Compound & Space group & System & Functional & Remark & Volume [Å³/atom] & expt. \\
\hline
Zn2Cd2SeTe3 & Pmm2, No. 25 & - & PET-OMat-S (machine-learned potential) & - & 31.2 & - \\
ordered ZnSe0.5Te0.5 & I-42d, No. 122 & - & BEEF-vdW & - & 27.0 & - \\
InAl2PAs2 & Imm2 & at 2 GPa & GFN1-xTB (tight binding) & - & 22.2 & - \\
VCs3O4 & Imm2, No. 44 & - & SG4 & - & 23.8 & - \\
GaAl3P2Sb2 & P-4m2 & - & SCAN+rVV10 & - & 24.3 & - \\
CrO & P42/mmc, No. 131 & - & rev-vdW-DF2 & not the ground state & 11.5 & - \\
Zr2Hf4Mg3 & P-1, No. 2 & - & DFT-r2SCAN & - & 22.9 & - \\
Ca2SrTe3 & P-3m1, No. 164 & - & DFT-r2SCAN & - & 34.3 & - \\
MoB & I41/amd & - & DFT-PBEsol & - & 10.2 & volume 10.23 Å³/atom (diffraction) \\
Rh2Nb & Cmmm, No. 65 & - & GAM & - & 15.3 & - \\
ordered MoS1.5Se0.5 & P3m1, No. 156 & - & GFN1-xTB (tight binding) & doubtful: it relaxed to a cell whose proportions differ from the given one's by over 8% & 18.4 & - \\
Pt2Mo & Immm, No. 71 & - & OFR2 & - & 15.0 & volume 15.06 Å³/atom (diffraction) \\
Al2Au3Ta & P4/mmm, No. 123 & - & revTPSS & - & 16.2 & - \\
Mo3TiS4Te4 & P3m1, No. 156 & uniaxially strained by -0.5% along [11-20] & r²SCAN+D3(BJ) & - & 21.7 & - \\
MgZn3S2Se2 & R3m & - & BEEF-vdW & - & 23.0 & - \\
NaCsPH & P3m1, No. 156 & P = 3 GPa & DFT-PBEsol & - & 22.7 & - \\
In3B4P4As3 & R3m, No. 160 & - & DFT-PBEsol & - & 16.8 & - \\
Zn4Pd3Rh & P4/mmm, No. 123 & - & HSEsol & - & 13.4 & - \\
3R-MoSe2 & R3m, No. 160 & uniaxially strained by -0.75% along [11-20] & rev-vdW-DF2 & - & 20.5 & - \\
ordered ZrSe0.5S0.5 & Imma, No. 74 & - & rVV10 & - & 20.0 & - \\
Be4KSb3 & P4/mmm, No. 123 & - & DFT-r2SCAN & - & 21.9 & - \\
SnZnIn2N4 & Pm, No. 6 & - & DFT-PBEsol & - & 14.5 & - \\
Ga2AlIn5N8 & Cm, No. 8 & - & DFT-PBEsol & - & 13.7 & - \\
Pb3SrO4 & I4mm, No. 107 & - & DFT-HSE06 & - & 21.7 & - \\
AuNiTi2 & P4mm, No. 99 & - & DFT (LDA) & - & 14.3 & - \\
1T-TiS2 & P-3m1 & - & GFN1-xTB (tight binding) & doubtful: it relaxed to a cell whose proportions differ from the given one's by over 8% & 17.3 & volume 18.96 Å³/atom (diffraction) \\
FeV3O6 & R3, No. 146 & - & PET-OMat-S (machine-learned potential) & - & 10.7 & - \\
Sr3AsIBr2 & P4/mmm, No. 123 & - & MS-B86bl & - & 38.4 & - \\
SiGe & Pmma & at 3 GPa & DFT-PBEsol & - & 20.6 & - \\
ZnHfMg & P4/nmm, No. 129 & - & MACE-MPA-0 (machine-learned potential) & doubtful: it relaxed to a cell whose proportions differ from the given one's by over 8% & 19.5 & - \\
Ni2CoCr & P4/mmm, No. 123 & - & DFT-PBEsol & doubtful & 10.5 & - \\
Al2NP & R3m, No. 160 & biaxial ε∥ = -1.2%, (0001) plane & vdW-DF-C09 & - & 15.0 & - \\